rSCAN predicts that ScInPbBr6 (space group P312, No. 149) has a computed smallest direct gap of 2.977 eV. MN12-L predicts that BaMgS2O8 (space group R-3) (-1.2% biaxial strain in the (10-10) plane) has a computed smallest direct gap of 7.017 eV. HSE06 gives magnesium metagermanate ilmenite a computed smallest direct gap of 6.150 eV. When MgGeO3 (Pbca) is measured, the optical gap is 5.68 eV (polycrystal, 295 K, diffuse reflectance). LDA predicts that KBa2PO (space group P4/mmm, No. 123) has a computed smallest direct gap of 0.356 eV. BLYP gives SrLa2O2F4 (space group I4/mmm, No. 139) a computed smallest direct gap of 3.162 eV. M06-HF predicts that Zn2Cd2Se3Te (space group Pm, No. 6) has a computed smallest direct gap of 6.295 eV. HSE06 gives Zn3SnTe4 (space group I-42m) a computed smallest direct gap of 1.629 eV. HSE06 predicts that Mg2OS (space group Pmmn, No. 59) (under an applied pressure of 2 GPa) has a computed smallest direct gap of 4.359 eV. AK13 predicts that Li5NI2 (space group Immm) has a computed smallest direct gap of 4.113 eV. HSE06 predicts that SnSi5 (space group Imm2) has a computed smallest direct gap of 1.157 eV. HISS predicts that Rb3LuBrCl5 (space group P1) has a computed smallest direct gap of 6.622 eV. DSH predicts that Sn2OFBr (space group Cmme) (remark: doubtful: the cell's symmetry or starting geometry may have kept it from a lower structure) has a computed smallest direct gap of 3.095 eV.